InGaNSb in R3m, no. 160 by PBE (remark: doubtful) → orientationally averaged unscreened plasma frequency 2.861 eV, basal-plane Drude plasma energy ħω_p 3.230 eV
TiS2 in P-3m1 by PBE+D3(BJ) (remark: doubtful) → orientationally averaged unscreened plasma frequency 1.635 eV, basal-plane Drude plasma energy ħω_p 1.609 eV, c-axis Drude plasma frequency 1.687 eV
antiperovskite Ca3GeN by PBE → orientationally averaged unscreened plasma frequency 2.798 eV, ρ × λ (directional average) 19.19 10⁻¹⁶ Ω m², isotropic Poisson ratio (VRH) 0.223, longitudinal sound speed in the polycrystalline material 5.880 km s⁻¹, polycrystalline shear wave velocity 3.509 km s⁻¹, elastic-constant Debye temperature T_D 410.0 K
Ru2Al3 in I4/mmm, no. 139 by PBE → orientationally averaged unscreened plasma frequency 4.204 eV, basal-plane Drude plasma energy ħω_p 4.734 eV, c-axis Drude plasma frequency 2.862 eV, ρ × λ (directional average) 17.11 10⁻¹⁶ Ω m², in-plane ρλ product 13.85 10⁻¹⁶ Ω m², bulk resistivity × MFP, c direction 32.35 10⁻¹⁶ Ω m²
cubic rhenium(VI) oxide, at 15 GPa by PBEsol → orientationally averaged unscreened plasma frequency 5.983 eV, ρ × λ (directional average) 12.72 10⁻¹⁶ Ω m² [experiment: ReO3 (Pm-3m) at ambient pressure: plasma energy 5.5 eV]
AuCu3-type ScGa3 by PBE → orientationally averaged unscreened plasma frequency 6.937 eV, ρ × λ (directional average) 8.820 10⁻¹⁶ Ω m²
L12 LaPd3 in Pm-3m, no. 221 by PBE → orientationally averaged unscreened plasma frequency 4.448 eV, ρ × λ (directional average) 19.24 10⁻¹⁶ Ω m²
Y3PbC in Pm-3m by PBE → orientationally averaged unscreened plasma frequency 3.143 eV, ρ × λ (directional average) 21.87 10⁻¹⁶ Ω m², isotropic Poisson ratio (VRH) 0.196, longitudinal sound speed in the polycrystalline material 4.807 km s⁻¹, polycrystalline shear wave velocity 2.955 km s⁻¹, elastic-constant Debye temperature T_D 337.6 K
WNb2CN2 in C2, no. 5 by PBEsol (remark: doubtful) → orientationally averaged unscreened plasma frequency 1.858 eV
CuMo3 in R-3m, no. 166, in the CuAl3 lattice by PBE → orientationally averaged unscreened plasma frequency 5.511 eV, basal-plane Drude plasma energy ħω_p 6.088 eV, c-axis Drude plasma frequency 4.121 eV, ρ × λ (directional average) 6.851 10⁻¹⁶ Ω m², in-plane ρλ product 5.835 10⁻¹⁶ Ω m², bulk resistivity × MFP, c direction 10.52 10⁻¹⁶ Ω m²
body-centered cubic strontium by PBE (remark: doubtful) → orientationally averaged unscreened plasma frequency 2.471 eV
dimagnesium stannide in P63/mmc, no. 194, in the Ti2Sn lattice by PBEsol → orientationally averaged unscreened plasma frequency 5.771 eV, c-axis Drude plasma frequency 5.929 eV, ρ × λ (directional average) 15.24 10⁻¹⁶ Ω m², in-plane ρλ product 15.95 10⁻¹⁶ Ω m², bulk resistivity × MFP, c direction 14.00 10⁻¹⁶ Ω m²